Computed values

We ran PBE on Al2CS [R3m] and found that its volume is 15.7 Å³/atom.
When LaRu3SiGe [#194] is calculated with PET-OMAD-S (machine-learned potential), the volume is 16.8 Å³/atom.
When Bi2Te3-type In2Te3 [#166] is calculated with PBE+D3(BJ), the volume is 30.0 Å³/atom. In the lab, In2Te3 (F-43m) shows a volume of 35.18 Å³/atom (diffraction).
We ran r2SCAN on Ta2O5 [#55] and found that its volume is 17.3 Å³/atom. Measurements on Ta2O5 (Pmmm) find a volume of 12.73 Å³/atom (diffraction).
We ran PET-OMAD-S+D3(BJ) (machine-learned potential) on Ga2AlAs3 [#44] and found that its volume is 22.1 Å³/atom.
We ran PET-OMAD-S (machine-learned potential) on In2GaSn3 [#119] and found that its volume is 25.2 Å³/atom.
We ran PBE on GeSiO4 [C2221] and found that its volume is 15.3 Å³/atom.
When PdPtSiGe [#26] is calculated with MACE-MPA-0 (machine-learned potential), the volume is 15.8 Å³/atom.
We ran LDA on ReW2O9 [P-3m1] and found that its volume is 13.5 Å³/atom.
When Ba2SrCa15 [#12] is calculated with MACE-MPA-0 (machine-learned potential), the volume is 45.1 Å³/atom.
When ScAuGe [#186] is calculated with PBEsol, the volume is 18.3 Å³/atom. As measured, ScAuGe (P63mc) has a volume of 18.34 Å³/atom (diffraction).
We ran EAM (force field) on tetrataenite (NiFe) and found that its volume is 10.3 Å³/atom. As measured, it has a volume of 11.49 Å³/atom (diffraction).
We ran PBEsol on MoReS2Te2 [#44] and found that its volume is 21.2 Å³/atom.
When Sn4S7Se [#6] is calculated with PBE+D3(BJ), the volume is 22.9 Å³/atom.
When TaTiRu3Co3 [#99] is calculated with r2SCAN, the volume is 12.9 Å³/atom.
We ran LDA on Mg3TeSe2 [#36] and found that its volume is 28.1 Å³/atom.
When TaNb3P3N [#6] is calculated with PBEsol, the volume is 14.3 Å³/atom.
When Sr4Hf2ZrTiO12 [#83] is calculated with PBEsol, the volume is 13.1 Å³/atom.
We ran PBE on ReMoSbS2 [#6] and found that its volume is 19.0 Å³/atom.
We ran MACE-MPA-0 (machine-learned potential) on Ca2CuO2Cl2 [#139] and found that its volume is 16.9 Å³/atom. Experimentally, it has a volume of 15.99 Å³/atom (diffraction).
When Cd2Al4Se7S [R3m] is calculated with PET-MAD-S 1.6 (machine-learned potential), the volume is 22.4 Å³/atom.
We ran PET-MAD-S 1.6 (machine-learned potential) on B2 HfRu and found that its volume is 17.0 Å³/atom. In experiments on HfRu (Pm-3m), the volume is 16.90 Å³/atom (diffraction).
We ran PBEsol on SnPb5C2Ge4 [C2] and found that its volume is 26.3 Å³/atom.
We ran PBE+D3(BJ) on Sn4As3P [#221] and found that its volume is 22.9 Å³/atom.
We ran MACE-MPA-0 (machine-learned potential) on polar orthorhombic ZrO2 and found that its volume is 11.8 Å³/atom. Measurements on it find a volume of 11.28 Å³/atom (diffraction).
When alpha-quartz SiO2 is calculated with CHGNet 0.3.0 (machine-learned potential), the volume is 13.8 Å³/atom. Experiment gives it a volume of 12.55 Å³/atom (diffraction).
When RbGaS2 [#15] is calculated with PBE, the volume is 30.6 Å³/atom.
We ran r2SCAN on CaZn3O4 [Amm2] and found that its volume is 13.7 Å³/atom.
We ran r2SCAN on Hf2MoWO10 [#6] and found that its volume is 16.8 Å³/atom.
When CaC2-II [#15] is calculated with PBEsol, the volume is 15.5 Å³/atom. In the lab, CaC2 (P-1) shows a volume of 16.32 Å³/atom (diffraction).
When Zr2GeSiO8 [#82] is calculated with MACE-MPA-0 (machine-learned potential), the volume is 10.6 Å³/atom.
When KLi3Nb4O12 [#146] is calculated with MACE-MPA-0 (machine-learned potential), the volume is 12.0 Å³/atom.